Computed values

Q: What does GGA-PBEsol give for the gallium aluminum nitride GaAlN2 (space group Cm) (+1% uniaxial deformation along [010])?
A: The longest distance from Ga to its first shell of neighbours is 1.963 Å and the mean transverse strain is -0.248 %.

Q: What does r²SCAN give for the Co-Pt-Ni compound Co6PtNi (space group P-6m2)?
A: The formation energy is -0.07 eV per atom.

Task: estimate the RPBE result for bismuth oxyselenide (space group I4/mmm) (biaxially strained by +0.8% in the (110) plane).
Answer: volume 20.6 Å³ per atom
In experiments on unstrained Bi2O2Se (I4/mmm), the volume is 18.49 Å³/atom (diffraction).

Task: estimate the GGA-PBEsol result for InGa4P3As2 (space group R3m).
Answer: lattice constant a 3.968 Å, lattice constant c 48.70 Å, density 4.775 g/cm³ and mean distance to the nearest neighbour 2.389 Å

Q: What does r²SCAN give for L12 Ni3Mn (space group Pm-3m)?
A: The net magnetic moment is 1.39 μB per atom.
In the lab, it shows a saturation moment per atom of 1.1 μB (Cu3Au type, 0 K, ordered state).

Task: estimate the DFT-LDA result for α-NaFeO2-type SrHfN2 (space group R-3m).
Answer: lattice constant a 3.292 Å, lattice constant c 17.47 Å, density 8.935 g/cm³ and mean distance to the nearest neighbour 2.315 Å
As measured, it has a = 3.345, c = 17.678 Å (powder X-ray diffraction).

Q: What does r²SCAN give for HfTaAlC (space group P-3m1) (P-3m1 order with 17% unlike pairs)?
A: The volume is 15.3 Å³ per atom.

Q: What does PBE+U give for the gadolinium aluminum germanide Gd2AlGe6 (space group C2/m)?
A: The lattice constant a is 8.412 Å, the lattice constant b is 8.645 Å, the lattice constant c is 10.59 Å and the β of the conventional cell is 102.1 °.

Q: What does GW (G0W0 from PBEsol) give for the aluminum indium gallium sulfide AlInGa2S6 (space group R3) (+3% uniaxial deformation along [11-20])?
A: The computed smallest direct gap is 2.001 eV.

Task: estimate the HSE06@PBE result for orthorhombic magnesium germanium nitride (-3% biaxial strain parallel to (001), zero out-of-plane strain).
Answer: computed smallest direct gap 4.784 eV
Experimentally, MgGeN2 (Pna21) has a band gap of 4.28 eV (film, optical transmittance).

Q: What does GGA-PBEsol give for MnFe2 (space group Fmmm) (-4.5% biaxial strain in the (001) plane)?
A: The volume is 10.1 Å³ per atom.

Task: estimate the PBE+D3(BJ) result for In2SbAsSeTe5 (space group Pm) (biaxially strained by +2% in the (001) plane) (remark: doubtful).
Answer: density of states within about 0.2 eV of the Fermi level 0.243 states/eV per atom

Q: What does GGA-PBEsol give for the barium lead niobium oxide Ba3PbNb2O9 (space group P63/mmc) (biaxially strained by -0.5% in the (0001) plane)?
A: The energy relative to the unstrained cell is 0.488 meV/atom and the mean in-plane stress, positive in tension is -0.863 GPa.

Task: estimate the DFT-LDA result for the yttrium gallium aluminum nitride YGaAl2N4 (space group Cm).
Answer: formation energy -1.56 eV per atom

Task: estimate the DFT-LDA result for the hafnium tantalum niobium nitride HfTa2NbN4 (space group P2/m).
Answer: density of states within about 0.2 eV of the Fermi level 0.382 states/eV per atom

Task: estimate the GGA-PBEsol result for Hg4Se3S (space group P-43m) (biaxially strained by -2.4% in the (001) plane).
Answer: energy relative to the unstrained cell 4.099 meV/atom and mean in-plane stress, positive in tension -0.981 GPa

Task: estimate the PW91 result for Pt2SSe3 (space group C2/m) (remark: doubtful: it includes the strain energy of another functional's geometry).
Answer: energy relative to the Pm order -2.533 meV/atom

Q: What does PET-MAD-S 1.6 (machine-learned potential) give for the yttrium scandium indium nitride Y2ScInN4 (space group C2/m) (biaxially strained by +1% in the (100) plane)?
A: The volume is 13.5 Å³ per atom.

Task: estimate the GGA-PBEsol result for the titanium cobalt phosphide Ti2Co12P7 (space group P-6).
Answer: lattice constant a 8.751 Å, lattice constant c 3.444 Å, density 7.413 g/cm³ and mean distance to the nearest neighbour 2.191 Å

Q: What does GGA-PBE give for the yttrium lutetium aluminum oxide YLuAl2O6 (space group P-3m1) (+1.6% biaxial strain parallel to (0001), zero out-of-plane strain) (remark: doubtful)?
A: The energy relative to the unstrained cell is 6.346 meV/atom.

Q: What does DFT-LDA give for the hafnium platinum selenide HfPt2Se6 (space group P-3m1) (remark: doubtful: it includes the strain energy of another functional's geometry)?
A: The formation energy is -0.71 eV per atom.

Q: What does PET-OMat-S+D3(BJ) (machine-learned potential) give for wurtzite InAs (space group P63mc)?
A: The lowest optical phonon at the zone centre (negative if imaginary) is 36.36 cm⁻¹.

Task: estimate the GGA-PBE result for Li2SbNbO6 (space group R-3).
Answer: formation energy -2.08 eV per atom

Q: What does r²SCAN give for Ta2MoGeSi5 (space group Cm) (remark: doubtful: it includes the strain energy of another functional's geometry)?
A: The formation energy is -0.34 eV per atom.